Calculated properties

crystal  space group  system  theory  result  lab value
FeCoB  Fmmm  -  PW91  density of states within about 0.2 eV of the Fermi energy 0.812 states/eV per atom; spin polarization P close to the Fermi level -18.85 %; maximum atom-resolved spin moment 1.774 μ_B  -
BN  Fmm2  two-dimensional (2D) nanosheet, 2 ML  DFT-LDA  ionization energy 6.00 eV  -
Hf3Zr2TiN6  P2/m  -  GGA-PBEsol  density of states within about 0.4 eV of the Fermi energy 0.330 states/eV per atom; enthalpy of mixing ΔH_mix from the P2/m end members HfTiN2 and HfZrN2 15.85 meV/atom  -
wurtzite CdTe  P6_3mc  (10-10) surface plane, 4.0 Å thin film  HSE06@PBE  calculated band gap 2.37 eV  CdTe (P63mc): band gap = 1.47 eV (film, UV-Vis absorption)